Computed values

Formula, Symmetry, Case, Theory, Remark, Result, observed
monoclinic CoSi, "P2₁/c, monoclinic", -, MS1, -, volume per atom 10.5 A^3/atom, -
LaCuP2, I-4m2, -, PET-OMat-S (machine-learned potential), -, stiffness matrix element C44 68.61 GPa; Poisson's ratio (Hill) 0.221; longitudinal wave velocity of the polycrystalline aggregate 5.401 km s⁻¹; vt (polycrystal) 3.232 km s⁻¹; Debye temperature from elastic constants 395.9 K, -
rhombohedral Cr₂MoMn, "R3̄m, rhombohedral", -, PBEsol, doubtful, formation energy from the elements 0.10 eV per atom, -
monoclinic Bi₂Te₂Se, "Cm, monoclinic", -, HSE06+D3(BJ), -, calculated VBM–CBM gap 0.62 eV, Bi2Te2Se (R-3m): band gap 0.3 eV
chalcostibite CuSbS₂, -, pressure: 6 GPa, PBEsol, -, volume per atom 18.5 A^3/atom, CuSbS2 (Pnma) at ambient pressure: volume 20.69 Å³/atom (diffraction)
tetragonal Cs₂KOI, "P4/mmm, tetragonal", -, HSE06, -, hole effective mass (harmonic mean over directions) 1.016 m₀, -
BiSbTe3, P21/m, -, BLYP+D3, -, formation energy from the elements -0.13 eV per atom, -
triclinic BaCaSeS, "P1, triclinic", -, SevenNet-l3i5 (machine-learned potential), -, vt (polycrystal) 2.344 km s⁻¹; Debye temperature from elastic constants 250.5 K, -
trigonal BaYPd₂P₂, "P3̄m1, trigonal", -, LDA, -, DOS near EF (about ±0.2 eV) 0.240 states/eV per atom, -
LaIrZn, P-6m2, -, PBEsol, -, volume per atom 21.2 A^3/atom, -
hexagonal Ti₃N, "P6₃22, hexagonal", -, HSE06, -, DOS near EF (about ±0.2 eV) 0.229 states/eV per atom; Voigt–Reuss–Hill shear modulus 84.45 GPa; Hill-averaged Young's modulus 219.3 GPa; stiffness matrix element C11 290.9 GPa; stiffness matrix element C12 143.7 GPa; stiffness matrix element C13 100.7 GPa, -
tetragonal AlB₂N₃, "P4̄m2, tetragonal", biaxially strained by +1% in the (001) plane, PBEsol, -, lowest q = 0 optical phonon frequency ν_opt (minus sign if imaginary) 195.1 cm^-1, -